Calculated properties

## Ta2NiGe in P2_1/m
HISS+SOC results
computed bandgap: 0.00 eV

## CsYSnCl6 in P312, (11-20) surface plane, d_slab = 7.2 Å
HSE06 results
computed bandgap: 4.95 eV

## BiInSe3 in Pnma
HISS results
computed bandgap: 2.13 eV
expt.: BiInSe3 (alloy, R-3m): band gap = 0.85 eV (film, optical)

## Ta6PdRhPt4 in I4/mmm
HSE06 results
computed bandgap: 0.00 eV

## BaMg6Ag2Au2 in Amm2
LDA results
computed bandgap: 0.00 eV

## CoNi2Cu in R-3m, (11-20) surface, 7.4 Å film
HSE06 results
computed bandgap: 0.00 eV

## ZrCoHg in P-62m
HSE06 results
computed bandgap: 0.00 eV

## Rh4Zn3Sb in I4/mmm, (100) surface plane, d_slab = 10.8 Å
HSE06 results
computed bandgap: 0.00 eV